{"compound": "ordered Sn0.5Ge0.5N", "space_group": "I-42d, #122", "system": "at 9 GPa", "method": "DFT-PBE", "remark": "doubtful: the gap is so narrow that the bands may be crossed or inverted", "calculated Eg [eV]": 0.11}
{"compound": "ordered Mg0.5Zn0.5", "space_group": "P-6m2, #187", "system": "+1.5% biaxial strain in the (0001) plane", "method": "PBE+D4", "lowest q = 0 optical phonon frequency ν_opt (minus sign if imaginary) [cm^-1]": 134.2}
{"compound": "IrPtNi6Si8", "space_group": "Pm, #6", "method": "GFN1-xTB (tight binding)", "remark": "doubtful: it relaxed to a cell whose proportions differ from the given one's by over 8%", "atomic volume [Å³/atom]": 14.4}
{"compound": "W4CoP", "space_group": "P4/mcc, #124", "method": "MACE-MPA-0 (machine-learned potential)", "K0 [GPa]": 276}
{"compound": "ordered GeS0.25Se0.25Te0.5", "space_group": "P2/m, #10", "method": "DFT-PBE", "lowest q = 0 optical phonon frequency ν_opt (minus sign if imaginary) [cm^-1]": -120.1}
{"compound": "GaAlAsBi", "space_group": "I212121", "method": "DFT-HSE06", "calculated Eg [eV]": 0.55}
{"compound": "Rb3CrO3", "space_group": "P2_13, #198", "method": "PBE+U", "total magnetic moment per atom [Bohr magnetons per atom]": 0.43}
{"compound": "WC-type niobium(III) nitride", "space_group": "P-6m2, #187", "method": "DFT-PBEsol", "remark": "without LO-TO splitting", "top zone-centre optical mode [cm^-1]": 541}
{"compound": "zirconium disulphide", "space_group": "Fm-3m, #225", "method": "DFT-r2SCAN", "energy relative to the P42/nmc phase [meV/atom]": 65.93}
{"compound": "ordered AlSe0.5S0.5", "space_group": "P-3m1, #164", "method": "HSE06@PBE", "calculated direct band gap [eV]": 3.131}
{"compound": "MnFe2", "space_group": "P-3m1, #164", "system": "-0.75% biaxial strain in the (0001) plane", "method": "MEAM (force field)", "atomic volume [Å³/atom]": 11.8}
{"compound": "BaPbHf2O6", "space_group": "Pmm2", "method": "DFT-PBEsol", "CBM effective mass [m0]": 0.93}
{"compound": "MoHfS4", "space_group": "P-6m2, #187", "method": "optB88-vdW", "calculated Eg [eV]": 0.00}
{"compound": "ordered PbS0.5Se0.5", "space_group": "Pmmn, #59", "system": "at 1.5 GPa", "method": "rVV10", "atomic volume [Å³/atom]": 28.1}
{"compound": "Hf2MoCN2", "space_group": "P3m1", "system": "-1.5% biaxial strain in the (0001) plane, other dimensions held", "method": "DFT-PBEsol", "DOS within ~0.2 eV of EF [states/eV per atom]": 0.340, "strain energy [meV/atom]": 10.81, "mean biaxial stress (tension positive) [GPa]": -10.18}
{"compound": "Bi4PO4I", "space_group": "C2/m, #12", "method": "PBE+D3", "atomic volume [Å³/atom]": 20.6}
{"compound": "ordered ScVGe0.5Si0.5", "space_group": "P4mm, #99", "method": "DFT-r2SCAN", "heat of formation [eV per atom]": -0.70}
{"compound": "PbLa2SnO6", "space_group": "R3, #146", "method": "DFT (LDA)", "mass per unit volume [g/cm^3]": 7.480, "mean distance to the closest neighbouring atom [angstrom]": 2.168, "length of lattice vector a [angstrom]": 5.970, "length of lattice vector c [angstrom]": 15.10, "mean bond length between the La site and its 6 nearest neighbours [angstrom]": 2.430}
{"compound": "α-wolfram", "method": "DFT-PBE", "elastic constant C44 [GPa]": 143.0, "Poisson's ratio from the Hill-averaged bulk and shear moduli": 0.292, "polycrystalline longitudinal sound velocity [km/s]": 5.157, "transverse sound velocity vt of the polycrystalline aggregate [km/s]": 2.796, "Debye temperature ΘD from the average sound velocity [K]": 367.4, "lab value": "C44 = 160.7 GPa (single crystal, 298 K), Poisson's ratio = 0.28 (bulk), longitudinal speed of sound = 5410 m/s, transverse speed of sound = 2.86 km/s (298 K), Debye temperature = 400 K (low-temperature value)"}
{"compound": "platinum disulphide", "system": "nanosheet", "method": "DFT-PBE", "lowest q = 0 optical phonon frequency ν_opt (minus sign if imaginary) [cm^-1]": 283.0}
{"compound": "Bi2InSbSe6", "space_group": "R3m, #160", "method": "PBE+D3(BJ)", "atomic volume [Å³/atom]": 26.8}
{"compound": "Na3MnCPO7", "space_group": "P2_1/m, #11", "method": "DFT-PBEsol", "atomic volume [Å³/atom]": 11.9, "lab value": "volume = 12.01 Å³/atom (300 K, diffraction)"}
{"compound": "zincite (zinc monoxide)", "system": "-0.8% biaxial strain in the (0001) plane", "method": "DFT-PBEsol", "remark": "without LO-TO splitting", "top zone-centre optical mode [cm^-1]": 539, "lab value": "ZnO (P63mc): highest zone-centre phonon = 552 cm⁻¹ (the silent B1 mode, at 10 K, by inelastic neutron scattering, on a single crystal)"}
{"compound": "LaZn3PAs2", "space_group": "P-6m2", "method": "DFT-PBE", "remark": "doubtful: the gap is so narrow that the bands may be crossed or inverted", "calculated direct band gap [eV]": 0.623}